DFT results

1. SnGe in P63mc, +2.4% biaxial strain in the (11-20) plane, other dimensions held: PBE (remark: without LO-TO splitting) top optical phonon 211 cm-1
2. alpha-lithium oxide, +1.2% biaxial strain in the (001) plane: r2SCAN+D3(BJ) (remark: doubtful; without LO-TO splitting) top optical phonon 563 cm-1; vs measured: unstrained Li2O (antifluorite, Fm-3m): highest zone-centre phonon = 520 cm⁻¹ (powder, Raman spectroscopy)
3. Ge3Si in P-4m2, +1.5% shear strain between [100] and [001]: PET-OMat-S (machine-learned potential) (remark: without LO-TO splitting) top optical phonon 384 cm-1
4. hcp Cu in P63/mmc: PET-OMAD-S (machine-learned potential) (remark: without LO-TO splitting) top optical phonon 255 cm-1
5. WC in Fm-3m, -1% biaxial strain in the (110) plane: PBE (remark: without LO-TO splitting) top optical phonon 449 cm-1
6. zinc chloride in R-3m, at 0.5 GPa: PBE+D3(BJ) (remark: without LO-TO splitting) top optical phonon 257 cm-1
7. scandium indium nitride (ScInN2) in P-3m1, +2.4% uniaxial strain along [0001]: PBE (remark: without LO-TO splitting) top optical phonon 598 cm-1
8. Sn2N2S in P63/mmc: PET-MAD-S 1.6 (machine-learned potential) (remark: without LO-TO splitting) top optical phonon 602 cm-1
9. cubic rubidium sulfide: LAK (remark: without LO-TO splitting) top optical phonon 155 cm-1
10. intermetallic Ni4AgCuSn2 in R3m: PET-OMat-S (machine-learned potential) (remark: without LO-TO splitting) top optical phonon 214 cm-1
11. PbSiP2 in P3m1: PBE+D3(BJ) (remark: without LO-TO splitting) top optical phonon 526 cm-1
12. In2PAs in P-4m2, +3% biaxial strain in the (001) plane, other dimensions held: PBE (remark: without LO-TO splitting) top optical phonon 260 cm-1
13. Ga2AlAsSb2 in P3m1, +1.5% biaxial strain in the (0001) plane: SevenNet-l3i5 (machine-learned potential) (remark: without LO-TO splitting) top optical phonon 308 cm-1
14. CSi3 in R3m: LDA (remark: without LO-TO splitting) top optical phonon 726 cm-1
15. aluminum arsenate in I-4, on the lattice of AlPO4: PBE (remark: without LO-TO splitting) top optical phonon 923 cm-1
16. ruthenium nickel silicide (RuNiSi) in F-43m: PBE (remark: without LO-TO splitting) top optical phonon 281 cm-1